How well do first-principles methods describe antiperovskite Ni3CdN?

Volume
- calculated, DFT (PBEsol): 10.95 Å³/atom
- calculated, r2SCAN+rVV10: 11 Å³/atom
- calculated, DFT (PBE): 11.51 Å³/atom
- calculated, SevenNet-l3i5 (machine-learned potential): 11.43 Å³/atom
- calculated, AM05: 10.95 Å³/atom
- calculated, DFT (r2SCAN): 11.12 Å³/atom
- calculated, DFT-LDA: 10.6 Å³/atom
- calculated, PBE+rVV10L: 11.37 Å³/atom
- calculated, PET-OMat-S (machine-learned potential): 11.43 Å³/atom
- calculated, MACE-MPA-0 (machine-learned potential): 11.61 Å³/atom
- calculated, SevenNet-0 (machine-learned potential): 11.42 Å³/atom
- expt.: 11.40 Å³/atom (diffraction)

Lattice constant a
- calculated, DFT (PBE): 3.861 Å
- calculated, DFT (PBEsol): 3.797 Å
- expt.: 3.848 Å (diffraction)
- expt.: 3.852 Å (powder)